[MS-B86bl] fcc iron, -1% strain applied along the [110] axis: D(E) averaged from about 0.2 eV below to about 0.2 eV above EF = 0.910 states/eV per atom, average Fermi velocity = 4.067 10⁵ m/s, degree of spin polarisation around EF = -56.61 %, largest on-site spin moment = 2.661 μ_B, strain energy = -28.97 meV per atom, stress along the uniaxial loading direction (positive for tension) = 9.053 GPa; vs experiment: unstrained Fe (fcc, Fm-3m): ordered moment = 0.7 μB (for Fe, metastable fcc phase)
[PBEsol] ZnAl2O4 (space group Cmcm) (remark: without LO-TO splitting): maximum zone-center phonon frequency (no LO-TO splitting) = 738 1/cm; vs experiment: ZnAl2O4 (Fd-3m): highest zone-centre phonon = 758 cm⁻¹ (single crystal, Raman)
[r²SCAN] hexagonal cadmium sulphide (CdS) (space group P63mc, hexagonal): hole effective mass (harmonic mean over directions) = 0.351 m0; vs experiment: CdS (phase not stated): hole mass = 0.8 m_e (weighted average)
[WC] tetragonal NbCo3Ge2 (space group P4/mmm, tetragonal): net magnetization = 0.19 μ_B/atom
[PBEsol+D3(BJ)] tetragonal cadmium metaborate (CdB2O4) (space group I4/m, tetragonal), at the lattice parameters of MgB2O4: calculated E_gap = 2.79 eV
[PBEsol] Mn6ZnGeN2 (space group P4/mmm): E_f = -0.36 eV per atom
[r²SCAN] orthorhombic Ca3SnF2 (space group Cmcm, orthorhombic), at a pressure of 0.5 GPa (remark: doubtful): hole effective mass (harmonic mean over directions) = 0.565 m0
[PBEsol] NiCo6Ag (space group P4/mmm): volume per atom = 11.2 Å^3/atom
[HISS] rhombohedral Cd4ZnSTe4 (space group R3m, rhombohedral): electron effective mass m* = 0.15 m0
[r²SCAN] rhombohedral Sc2NAs (space group R-3m, rhombohedral): E_f = -1.66 eV per atom
[PBEsol] cubic TiNi3 (space group Fm-3m, cubic) (remark: without LO-TO splitting): maximum zone-center phonon frequency (no LO-TO splitting) = 250 1/cm
[HSE06] rhombohedral LiYTi2O6 (space group R3, rhombohedral), +0.5% strain applied along the [11-20] axis (remark: doubtful): electron effective mass m* = 2.32 m0
[rev-vdW-DF2] orthorhombic Mg2Au2Ga (space group Immm, orthorhombic) (remark: doubtful: it includes the strain energy of another functional's geometry): E_f = -0.43 eV per atom
[PBEsol] MgGe2O5 (space group Cmcm): volume per atom = 10.7 Å^3/atom
[rev-vdW-DF2] rhombohedral PtNiF2 (space group R-3m, rhombohedral), under biaxial strain of +3.6% in the (0001) plane: net magnetization = 0.53 μ_B/atom
[HSE06] Cs2AuBi (space group Cmcm), -1.5% biaxial strain in the (001) plane: calculated E_gap = 1.31 eV